| formula | symmetry | system | functional | remark | result | experiment |
|---|---|---|---|---|---|---|
| magnesium hexafluorostannate (MgSnF₆) | Fm-3m | at 16 GPa | optB88-vdW | - | calculated VBM–CBM gap 5.75 eV | - |
| Ba₅Sb₂OTe | P4/mmm | - | DFT (PBEsol) | without LO-TO splitting | maximum zone-center phonon frequency (no LO-TO splitting) 227 cm^-1 | - |
| Cd₃Zn₃S₂Te₄ | P3m1 | shear strain of +1.12% between the [1-100] and [0001] directions | r2SCAN meta-GGA | without LO-TO splitting | maximum zone-center phonon frequency (no LO-TO splitting) 313 cm^-1 | - |
| calcium hexafluoroplumbate (CaPbF₆) | R-3 | - | DFT (PBEsol) | doubtful: it relaxed to a cell whose proportions differ from the given one's by over 8%; without LO-TO splitting | maximum zone-center phonon frequency (no LO-TO splitting) 546 cm^-1 | - |
| LiRu₂Si | Fm-3m | in the unit cell of LiCo₂Si | DFT (PBEsol) | - | lowest ω_opt(Γ) (< 0 if imaginary) 273.5 cm^-1 | - |
| silver tetrachloroaurate (AgAuCl₄) | C2/c | ε_biax = -1% in the (001) plane | HSE06+D3(BJ) | - | lowest ω_opt(Γ) (< 0 if imaginary) 27.81 cm^-1 | - |
| rock-salt tantalum carbide | - | ε_biax = +0.8% in the (110) plane | N12 | - | density of states within about 0.2 eV of the Fermi energy 0.308 states/eV per atom; Fermi-surface average of v_F 9.573 10⁵ m/s; free-carrier plasma energy averaged over all directions 8.299 eV; ⟨ρλ⟩ (orientational average) 6.977 10⁻¹⁶ Ω m²; strain energy 2.764 meV per atom; average of the two in-plane principal stresses (tension taken as positive) 5.571 GPa | unstrained TaC (Fm-3m): plasma energy 7.9 eV (fit to optical phase data) |
| Ti₄RuAlC₂ | P-6m2 | - | DFT-LDA | - | density of states within about 0.2 eV of the Fermi energy 0.647 states/eV per atom | - |
| MgBiO₃ | R-3 | ε_biax = +2% in the (10-10) plane | MACE-MPA-0 (machine-learned potential) | without LO-TO splitting | maximum zone-center phonon frequency (no LO-TO splitting) 503 cm^-1 | - |
| mercury(II) cyanamide (HgCN₂) | R-3m | - | vdW-DF2 | without LO-TO splitting | maximum zone-center phonon frequency (no LO-TO splitting) 1852 cm^-1 | - |
| Li₃Sc₃Ag₃Al₂Ga | Imm2 | ε_biax = -1% in the (001) plane | PET-MAD-S 1.6 (machine-learned potential) | - | lowest ω_opt(Γ) (< 0 if imaginary) 64.28 cm^-1 | - |
| SrSn₄Se₂S₃ | Immm | - | PET-OMAD-S (machine-learned potential) | without LO-TO splitting | maximum zone-center phonon frequency (no LO-TO splitting) 226 cm^-1 | - |